[HSE06@PBE] orthorhombic MgGeN2 in Pna21, +3% uniaxial strain along [010]: computed smallest direct gap = 3.943 eV [expt.: MgGeN2 (Pna21): band gap = 4.28 eV (film, optical transmittance)]
[MACE-MPA-0 (machine-learned potential)] rhombohedral GeSi7 in R3, no. 146: formation energy = 0.15 eV per atom